Calculated properties

InGa3O6 (space group Cm), at 3 GPa by PBE+D3(BJ) => conduction-band effective mass 0.21 m_0
InGaAl3N5 (space group R3m) by r²SCAN => conduction-band effective mass 0.25 m_0
SnF2Br2 (space group Cmmm), -2.4% biaxial strain in the (010) plane by LDA => conduction-band effective mass 0.38 m_0
SnGeO4 (space group P2_1/c) by GGA-PBE => conduction-band effective mass 0.18 m_0
GeSi2C3 (space group P6_3mc), on the lattice of TiSi2C3 by GLLB-SC => conduction-band effective mass 0.48 m_0
tetragonal STO, +4.5% shear strain between [110] and [001] by GGA-PBEsol => conduction-band effective mass 0.60 m_0; vs experiment: unstrained SrTiO3 (I4/mcm): electron mass 1.5 m_e (single crystal, quantum oscillations)
SnHg3Hf4O12 (space group Im-3) by GGA-PBEsol => conduction-band effective mass 2.88 m_0
silver bromide (space group F-43m), +1% biaxial strain in the (001) plane by r²SCAN => conduction-band effective mass 0.24 m_0; vs experiment: unstrained AgBr (Fm-3m): electron mass 0.215 m_e
Y5LuTa2O14 (space group C2/m) by mBJ (remark: doubtful) => conduction-band effective mass 2.04 m_0
ScInAl2N4 (space group P3m1), -0.75% biaxial strain in the (11-20) plane by rSCAN => conduction-band effective mass 0.31 m_0
wurtzite gallium phosphide, +0.8% uniaxial strain along [11-20] by GGA-PBE => conduction-band effective mass 0.18 m_0; vs experiment: GaP (F-43m): electron mass 0.25 m_e (n-type, cyclotron mass, B along [100], pulsed-field cyclotron resonance)
PbCdS2 (space group P3m1), at 1 GPa by GGA-PBEsol => conduction-band effective mass 0.38 m_0
CdZnSnO4 (space group Pmc21), at 16 GPa by PW91 => conduction-band effective mass 0.17 m_0
Al2CS (space group R3m) by r²SCAN => conduction-band effective mass 0.33 m_0
GeSi3 (space group Cm), -0.75% uniaxial strain along [100] by GGA-PBEsol => conduction-band effective mass 0.27 m_0
WMo3Te8 (space group Imm2), -1% biaxial strain in the (010) plane by rev-vdW-DF2 (remark: doubtful) => conduction-band effective mass 0.45 m_0
ZrSnS4, 2D form, +1% biaxial strain in its plane by GLLB-SC => conduction-band effective mass 0.36 m_0
zinc-blende ZnSe, +2.4% uniaxial strain along [110], other dimensions held by GLLB-SC => conduction-band effective mass 0.12 m_0; vs experiment: unstrained ZnSe (zincblende, F-43m): electron mass 0.14 m_e (300 K)
tetragonal tungsten(VI) oxide (space group P4/nmm), +3% shear strain between [001] and [110] by GGA-PBE (remark: doubtful) => conduction-band effective mass 0.25 m_0; vs experiment: unstrained WO3 (P21/c): electron mass 0.9 m_e (298 K, approximate value)
cesium hexabromoplatinate (space group Fm-3m) by LDA => conduction-band effective mass 0.65 m_0
rock-salt CsCl (space group Fm-3m) by LDA => conduction-band effective mass 0.38 m_0
GeSi2 (space group Imma), at 3 GPa by GGA-PBEsol (remark: doubtful) => conduction-band effective mass 0.33 m_0
GaAl7P8 (space group Pm), +1% uniaxial strain along [010] by LDA => conduction-band effective mass 0.30 m_0
yttrium niobate (space group P-4m2), at 8 GPa by GGA-PBEsol (remark: doubtful) => conduction-band effective mass 0.60 m_0